Computed values

* In$_{4}$AlP$_{4}$As [No. 44]: DFT-LDA (remark: without LO-TO splitting) top zone-centre optical mode 407 cm-1
* ZnGeN2 [P3m1], +2.25% biaxial strain in the (0001) plane: PET-OMat-S+D3(BJ) (machine-learned potential) (remark: without LO-TO splitting) top zone-centre optical mode 732 cm-1; vs observed: unstrained ZnGeN2 (Pna21): highest zone-centre phonon = 785.9 cm⁻¹ (single crystal, polarized micro-Raman)
* boron thiophosphate [No. 23], (001) biaxial strain, ε = +1.2%: r²SCAN+D3(BJ) (remark: without LO-TO splitting) top zone-centre optical mode 728 cm-1
* ordered Sc$_{0.5}$In$_{0.5}$N [No. 123], ε_[110] = -0.5%, uniaxial: DFT-LDA (remark: without LO-TO splitting) top zone-centre optical mode 524 cm-1
* sodium lanthanum titanate [No. 121], +2.4% (001) biaxial strain, out-of-plane dimension fixed: DFT (PBEsol) (remark: without LO-TO splitting) top zone-centre optical mode 775 cm-1
* Au$_{3}$Cd intermetallic [No. 221], pressure: 6 GPa: PET-OMAD-S (machine-learned potential) (remark: without LO-TO splitting) top zone-centre optical mode 164 cm-1
* Sc$_{3}$BSn [No. 221]: BLYP (remark: without LO-TO splitting) top zone-centre optical mode 442 cm-1
* ordered In$_{0.25}$Al$_{0.75}$ [No. 65]: DFT (PBEsol) (remark: without LO-TO splitting) top zone-centre optical mode 262 cm-1
* vanadium niobium phosphide (VNb$_{3}$P$_{4}$) [No. 25]: PET-OMat-S (machine-learned potential) (remark: without LO-TO splitting) top zone-centre optical mode 411 cm-1
* CoNiSi4 [P4/mmm], +2% biaxial strain in the (001) plane: PET-MAD-S 1.6 (machine-learned potential) (remark: without LO-TO splitting) top zone-centre optical mode 432 cm-1
* AlSb [F-43m], +1% biaxial strain in the (001) plane: r2SCAN meta-GGA (remark: without LO-TO splitting) top zone-centre optical mode 312 cm-1; vs observed: unstrained AlSb (F-43m): highest zone-centre phonon = 319 cm⁻¹ (infrared reststrahlen reflectivity)
* Mo$_{2}$Co intermetallic [No. 140]: SevenNet-0 (machine-learned potential) (remark: without LO-TO splitting) top zone-centre optical mode 255 cm-1
* rock salt tin monophosphide [No. 225]: r2SCAN meta-GGA (remark: without LO-TO splitting) top zone-centre optical mode 121 cm-1
* Al$_{2}$CS [No. 160]: DFT (PBE) (remark: without LO-TO splitting) top zone-centre optical mode 717 cm-1
* CdSTe$_{4}$ [No. 31]: DFT (PBEsol) (remark: without LO-TO splitting) top zone-centre optical mode 266 cm-1
* C15 CaPd$_{2}$: DFT (PBEsol) (remark: without LO-TO splitting) top zone-centre optical mode 258 cm-1
* zirconium tin oxide (ZrSnO$_{4}$) [No. 65]: SevenNet-l3i5 (machine-learned potential) (remark: without LO-TO splitting) top zone-centre optical mode 727 cm-1
* In$_{2}$CuSn intermetallic [No. 164]: SevenNet-0 (machine-learned potential) (remark: doubtful: it relaxed to a cell whose proportions differ from the given one's by over 8%; without LO-TO splitting) top zone-centre optical mode 144 cm-1
* AlZrCN [No. 123]: PET-OMAD-S (machine-learned potential) (remark: without LO-TO splitting) top zone-centre optical mode 587 cm-1
* cooperite (platinum monosulfide), (100) biaxial strain, ε = +0.5%: DFT (PBEsol) (remark: without LO-TO splitting) top zone-centre optical mode 469 cm-1
* ordered GaTe$_{0.75}$S$_{0.25}$ [No. 156], -3% (0001) biaxial strain, out-of-plane dimension fixed: PET-OMat-S+D3(BJ) (machine-learned potential) (remark: without LO-TO splitting) top zone-centre optical mode 304 cm-1
* CoRuAl [F-43m]: DFT (PBEsol) (remark: without LO-TO splitting) top zone-centre optical mode 316 cm-1
* MnZn intermetallic [No. 221]: optB86b-vdW (remark: without LO-TO splitting) top zone-centre optical mode 245 cm-1
* alpha-GaPO4 [P3121], at 8 GPa: DFT-LDA (remark: without LO-TO splitting) top zone-centre optical mode 1177 cm-1
* diamond cubic Si [Fd-3m]: DFT (PBE) (remark: without LO-TO splitting) top zone-centre optical mode 503 cm-1; vs observed: highest zone-centre phonon = 520 cm⁻¹ (Raman scattering)
* Hf$_{2}$ZrGe$_{3}$N$_{8}$ [No. 1]: MACE-MPA-0 (machine-learned potential) (remark: without LO-TO splitting) top zone-centre optical mode 706 cm-1
* magnesium iodide, sheet: MACE-MPA-0 (machine-learned potential) (remark: without LO-TO splitting) top zone-centre optical mode 295 cm-1
* SnGeC14 [P-4m2], -1% biaxial strain in the (001) plane: DFT (PBE) (remark: without LO-TO splitting) top zone-centre optical mode 1201 cm-1
* titanium mononitride: revPBE (remark: without LO-TO splitting) top zone-centre optical mode 495 cm-1
* Si$_{3}$NbC$_{4}$ [No. 65]: PET-OMat-S (machine-learned potential) (remark: without LO-TO splitting) top zone-centre optical mode 779 cm-1
* cesium sodium lanthanum chloride [No. 225], lattice fixed to that of Cs$_{2}$NaInCl$_{6}$: DFT (PBEsol) (remark: without LO-TO splitting) top zone-centre optical mode 319 cm-1
* chalcopyrite silver thiogallate, pressure: 1 GPa: DFT (PBEsol) (remark: without LO-TO splitting) top zone-centre optical mode 359 cm-1; vs observed: AgGaS2 (I-42d) at ambient pressure: highest zone-centre phonon = 368 cm⁻¹ (a transverse E mode)